We ran LDA on the (10-10) surface of La6In2Al (P-62m) (21.9 Å film) and found that its work function is 2.95 eV. When the (10-10) surface of Pt3SeTe5 (P31m) (18.1 Å film) is calculated with r²SCAN, the work function is 4.92 eV. When the HfTiN2(11-20) surface (R-3m) (t_film = 7.7 Å) is calculated with r²SCAN+SOC, the work function is 3.09 eV. When the Y2PdGa2(010) surface (C2/m) (t_film = 8.6 Å) is calculated with BEEF-vdW, the work function is 3.71 eV. When the (10-10) surface of Ca2Mg6Y (P6/mmm) (7.9 Å film) is calculated with PBEsol, the work function is 3.39 eV. When the neutral point defect V_Ga in a sheet of GaBNP (32-site supercell) is calculated with PBEsol (remark: doubtful), the work function is 5.54 eV. When the (100) surface of Ca2Cu3O5 (Cmmm) (5.8 Å film) is calculated with HSE06, the work function is 4.35 eV. When the Nb8Sn(110) surface (I4/mmm) (t_film = 13.9 Å) is calculated with HSE06, the work function is 4.54 eV. When the (110) surface of WPtNi (I4mm) (5.8 Å film) is calculated with r²SCAN, the work function is 4.95 eV. When the Pd2NiAu(10-10) surface (R-3m) (t_film = 4.8 Å) is calculated with r²SCAN, the work function is 5.10 eV. We ran r²SCAN on the (010) surface of Ti2TaMo6 (C2/m) (6.6 Å film) and found that its work function is 4.76 eV. We ran r²SCAN on the W4Mo3(11-20) surface (R3m) (t_film = 8.9 Å) and found that its work function is 4.79 eV. We ran PBEsol on the (0001) surface of RhCu3Ga3 (P63/m) (10.3 Å film) and found that its work function is 4.73 eV. We ran PBEsol on the Sc5CoNi4(110) surface (P4/mmm) (t_film = 6.6 Å) and found that its work function is 3.73 eV. We ran HSE06 on a (010)-oriented film of MgPdF4 (~13 Å thick ({110} of the parent tetragonal lattice), outermost F replaced by Br) and found that its work function is 7.12 eV. We ran r²SCAN+SOC on the Y4AuCu2Zn(10-10) surface (R-3m) (t_film = 4.3 Å) and found that its work function is 3.07 eV. When the iridium monosilicide(100) surface (P2_1/c) (t_film = 12.6 Å) is calculated with HSE06, the work function is 5.13 eV. Experiment gives IrSi (Pnma) a work function of 5.08 eV (photoemission in UHV). We ran PBEsol on the point defect W_Nb (13-fold site) in a sheet of Nb2Se (substitution level 1/16) and found that its work function is 3.99 eV. We ran r²SCAN on the HfTiSi(010) surface (Pnma) (t_film = 5.5 Å) and found that its work function is 3.53 eV. We ran r²SCAN+SOC on the La3P2(11-20) surface (R-3m) (t_film = 8.3 Å) and found that its work function is 2.62 eV. When the (10-10) surface of CaMgCu (P-62m) (13.0 Å film) is calculated with r²SCAN, the work function is 2.86 eV. We ran MS-B86bl on a (111)-oriented film of tantalum dihydride (thickness ~10 Å, O replacing the outermost H atoms) and found that its work function is 4.80 eV. When the CuInSn(100) surface (P4/nmm) (t_film = 11.2 Å) is calculated with r²SCAN+D3(BJ), the work function is 4.35 eV. When the BaNbRhAs2(100) surface (I-4m2) (t_film = 6.1 Å) is calculated with r²SCAN+SOC, the work function is 3.41 eV.